{"formula": "AlTa", "sg": "P6_3/mmc, No. 194", "xc": "EAM (force field)", "remark": "doubtful: it relaxed to a cell whose proportions differ from the given one's by over 8%", "mean atomic volume [Å^3/atom]": 17.6}
{"formula": "LiNaKRbTe2", "sg": "Pmm2, No. 25", "xc": "HSE06", "ρ_calc [g cm⁻³]": 3.323, "average nearest-neighbor distance [Å]": 3.238, "mean K–neighbor distance (9 nearest neighbors) [Å]": 3.709, "mean Rb–neighbor distance (9 nearest neighbors) [Å]": 3.722}
{"formula": "MgS", "sg": "Pmmn, No. 59", "case": "Ca_Mg center (site 2 of 2), sublattice concentration 1/24", "xc": "r2SCAN", "substitution energy E_sub [eV]": -0.84}
{"formula": "GdVO4", "sg": "I41/a", "case": "S substituting for O, 1 in 16", "xc": "HSE06", "calculated largest spacing between adjacent energy levels near the Fermi level [eV]": 2.805, "calculated energy gap between occupied and unoccupied states [eV]": 2.805, "total spin moment per cell [μB]": 28, "maximum site-projected spin moment [μB]": 6.847}
{"formula": "Al9Ga12Ge2P19", "sg": "P1, No. 1", "case": "closely spaced dopants", "xc": "PBEsol", "remark": "doubtful", "pair interaction energy (negative = attractive) [eV]": -0.016}
{"formula": "AgPtSc", "sg": "P4/nmm, No. 129", "xc": "HSE06", "calculated bandgap energy [eV]": 0.00}
{"formula": "RhCo", "sg": "C2/m", "case": "(001) surface, 12.9 Å film", "xc": "PBEsol", "surface formation energy [J/m^2]": 2.73}
{"formula": "InBi3Sb2Te9", "case": "V_Te (q = 0) center (site 2 of 9) in a sheet, relative to the pure elements, supercell of 30 atoms", "xc": "MS1", "remark": "doubtful: it includes the strain energy of another functional's geometry", "defect formation energy [eV]": 1.51}
{"formula": "Ta4Sr8PN11", "sg": "C2, No. 5", "xc": "HSE06", "a [Å]": 6.248, "lattice constant b [Å]": 11.25, "c [Å]": 12.87}
{"formula": "Fe3MoHf2", "sg": "R-3m, No. 166", "xc": "r2SCAN", "remark": "not the ground state", "a [Å]": 5.047, "c [Å]": 12.55}
{"formula": "(11-20)-oriented NbYN2 surface", "sg": "P6_3/mmc, No. 194", "case": "7.9 Å thick", "xc": "LDA", "work function Φ [eV]": 2.68}
{"formula": "Zn2Cu2Ca3P4", "sg": "P-3m1, No. 164", "case": "Ca_Zn (q = 0) center, relative to the pure elements, supercell of 44 atoms", "xc": "LDA", "remark": "doubtful: it includes the strain energy of another functional's geometry", "defect formation energy [eV]": -0.50}
{"formula": "Ag3AuSe2", "sg": "I4132", "xc": "HSE06", "calculated largest spacing between adjacent energy levels near the Fermi level [eV]": 0.923, "calculated energy gap between occupied and unoccupied states [eV]": 0.923, "measured": "band gap = 0.9 eV (powder, diffuse reflectance)"}
{"formula": "BaCu3O4", "sg": "Pm-3n", "xc": "MACE-MPA-0 (machine-learned potential)", "mean atomic volume [Å^3/atom]": 13.0, "measured": "BaCu3O4 (Cmmm): volume = 14.97 Å³/atom (diffraction)"}
{"formula": "(010)-oriented SrSbS2I surface", "sg": "P2_1/m, No. 11", "case": "7.9 Å thick", "xc": "PBEsol", "ionization potential (IP) [eV]": 5.04}
{"formula": "Zn2AgMg5", "sg": "I4/mcm, No. 140", "case": "Cd_Zn center, 12.5% Cd doping", "xc": "HSE03", "electronic density of states near the Fermi level (within about 0.4 eV) [states/eV per atom]": 0.304}
{"formula": "U2N2Te", "sg": "I4/mmm", "case": "(101) surface, 3.7 Å film", "xc": "HSE06", "remark": "doubtful", "calculated bandgap energy [eV]": 1.23}
{"formula": "Yb4Os7Ge6", "sg": "Im-3m", "xc": "r2SCAN", "remark": "doubtful", "electronic density of states near the Fermi level (within about 0.4 eV) [states/eV per atom]": 1.667}
{"formula": "(11-20)-oriented HgK2Cs2Sb2 surface", "sg": "R-3m, No. 166", "case": "6.1 Å thick", "xc": "PBEsol", "surface formation energy [J/m^2]": 0.18}
{"formula": "Zr2Ge", "sg": "P31m, No. 157", "xc": "HSE06", "electronic density of states near the Fermi level (within about 0.4 eV) [states/eV per atom]": 0.487}
{"formula": "SnTi4C2P", "sg": "P-6m2, No. 187", "xc": "BEEF-vdW", "remark": "doubtful: it includes the strain energy of another functional's geometry", "enthalpy of formation [eV atom⁻¹]": -0.88}
{"formula": "HgTl2PbBr4", "sg": "C2/m", "xc": "r2SCAN", "a [Å]": 13.87, "lattice constant b [Å]": 4.531, "c [Å]": 9.455, "ρ_calc [g cm⁻³]": 6.828, "average nearest-neighbor distance [Å]": 3.132, "conventional unit cell angle β [°]": 111.5}
{"formula": "(100)-oriented In8Sr surface", "sg": "I4/mmm, No. 139", "case": "14.7 Å thick", "xc": "PBEsol", "remark": "doubtful", "electronic density of states near the Fermi level (within about 0.2 eV) [states/eV per atom]": 0.394}
{"formula": "cubic ZrMgF6", "case": "Lu_Zr center, sublattice concentration 1/4", "xc": "r2SCAN", "substitution energy E_sub [eV]": 4.26}